Calculated properties

SnB4O7 (tin tetraborate) (space group Pmn21), point defect Ga_B (site 1 of 2), 1-in-16 replacement / WC / calculated max. energy gap near EF: 3.536 eV / calculated E_LUMO − E_HOMO: 3.536 eV
ordered ZnS0.25Se0.75 (space group Cm), point defect V_Zn× (site 2 of 4), supercell of 32 atoms / HSE / calculated max. energy gap near EF: 2.499 eV / calculated E_LUMO − E_HOMO: 0.000 eV
Mg2HgS3 (space group Fdd2), point defect Cd_Hg, with 12.5% cadmium / B1WC / calculated max. energy gap near EF: 2.763 eV / calculated E_LUMO − E_HOMO: 2.763 eV
HfGe5N8 (space group R-3m) / r2SCAN+SOC / calculated max. energy gap near EF: 1.390 eV / calculated E_LUMO − E_HOMO: 1.390 eV
ZnMn3O7 (space group R-3), point defect Li_Zn, 1-in-4 replacement / vdW-DF-cx (remark: not the ground state) / calculated max. energy gap near EF: 0.756 eV / calculated E_LUMO − E_HOMO: 0.000 eV
α-La2W2O9, point defect Ag_W (5-fold site), 1-in-4 replacement / r2SCAN+rVV10 (remark: doubtful) / calculated max. energy gap near EF: 1.244 eV
Ca6PtO8 (space group Fm-3m), point defect O_i×, supercell of 30 atoms / GGA-PBEsol / calculated max. energy gap near EF: 1.660 eV / calculated E_LUMO − E_HOMO: 1.660 eV
CsK2Br3 (space group Immm), neutral Br vacancy (site 2 of 2), 30-atom cell / r2SCAN+D4 / calculated max. energy gap near EF: 4.002 eV / calculated E_LUMO − E_HOMO: 0.361 eV
alpha′-gallium(III) sulfide (space group Cc), point defect Na_Ga (site 1 of 2), with 25% sodium / LDA / calculated max. energy gap near EF: 2.121 eV / calculated E_LUMO − E_HOMO: 2.121 eV; vs expt.: undoped Ga2S3 (Cc): band gap = 3.4 eV
CuInTe2 (space group I-42d), Se substituting for Cu, 1 in 8 / GGA-PBEsol / calculated max. energy gap near EF: 0.208 eV / calculated E_LUMO − E_HOMO: 0.000 eV; vs expt.: undoped CuInTe2 (I-42d): band gap = 1.0 eV
AcScTeO6 (space group P312), point defect Sc_i×, supercell of 27 atoms / mBEEF / calculated max. energy gap near EF: 1.516 eV / calculated E_LUMO − E_HOMO: 0.416 eV
Ca2Nb2O7 (calcium pyroniobate) (space group C2/m) / HSE / calculated max. energy gap near EF: 5.708 eV / calculated E_LUMO − E_HOMO: 5.708 eV; vs expt.: Ca2Nb2O7 (phase not stated): band gap = 4.3 eV (powder)